strontium lead sulfide SrPbS2 (P4/mmm); PET-OMAD-S (machine-learned potential); volume: 26 Å³/atom
Al2AgCuC2O2Cl8 (P1), -1.5% uniaxial strain parallel to [010]; DD-RSH-CAM; theoretical band gap: 8.3 eV
As3BN4 (P-43m); HSE06; density of states within about 0.2 eV of the Fermi level: 0.457 states/eV per atom
TiAu3 (I4/mmm); PBEsol; volume: 17 Å³/atom
cesium rubidium nickel oxide Cs3RbNi2O4 (Amm2); r2SCAN50; net moment: 0.4 μB/atom
LaSc4 (I4/mmm), -1.2% uniaxial strain along [001]; LDA; volume: 25 Å³/atom
Ba2ReH7 (Cm), +1.6% biaxial strain in the (001) plane; vdW-DF3-opt2; volume: 14 Å³/atom
tungsten monophosphide (P63/mmc), starting from the NiAs-type structure; HSE06; density of states within about 0.2 eV of the Fermi level: 0.320 states/eV per atom; mean Fermi velocity: 8.111 10⁵ m/s
Hg4SnSe4Te (I-4m2); r²SCAN; volume: 32 Å³/atom
VPbAsO6 (P312); PET-OMat-S (machine-learned potential) (remark: without LO-TO splitting); top optical phonon: 693 cm-1
cadmium tin selenide Cd4SnSe5 (I4/mmm), +1% uniaxial strain parallel to [110]; HISS; theoretical band gap: 0.0 eV
SnGeSeTe (Pmc21); rVV10; volume: 30 Å³/atom
CuSrTeF (P4/nmm), -2.4% uniaxial strain parallel to [100]; r²SCAN; energy relative to the unstrained cell: 3.397 meV/atom; uniaxial stress, positive in tension: -2.200 GPa
Pb2Zn3S2Se3 (R3m); PBEsol; volume: 26 Å³/atom
CaGe2O5 (P-1), -1% biaxial strain in the (100) plane; PBEsol; volume: 11 Å³/atom; vs experiment: unstrained CaGe2O5 (P-1): volume 11.35 Å³/atom (diffraction)
inverse perovskite InEr3N; HISS; density of states within about 0.2 eV of the Fermi level: 0.339 states/eV per atom; spin polarisation near the Fermi level: 2.43 %; largest spin moment on one atom: 3.017 μB
A15 IrTi3; HSE06; volume: 15 Å³/atom; vs experiment: volume 15.64 Å³/atom (diffraction)
Bi2VSbO8 (I-4), at 20 GPa; r²SCAN (remark: without LO-TO splitting); top optical phonon: 823 cm-1
ZrTiNi6 (Cmmm); PET-OMat-S (machine-learned potential); volume: 12 Å³/atom
Zn4Li4AsP3 (Cm); r2SCAN+D3(BJ)-ATM; volume: 15 Å³/atom
Co2Ni2GeSi (P4mm), on the lattice of Pd2Ni2GeSi; optB88-vdW; density of states within about 0.2 eV of the Fermi level: 1.336 states/eV per atom; spin polarisation near the Fermi level: -72.49 %; largest spin moment on one atom: 0.868 μB
VKOBr3Cl (P1), (001) biaxial strain, ε = +1.5%; PBEsol; volume: 26 Å³/atom
Al3InSbAs3 (Pm); HSE06; lowest optical phonon at the zone centre (negative if imaginary): 51.65 cm⁻¹
barium yttrium silver sulfide Ba2YAg5S6 (C2/m), (010) biaxial strain, ε = +0.5%; PBEsol; volume: 22 Å³/atom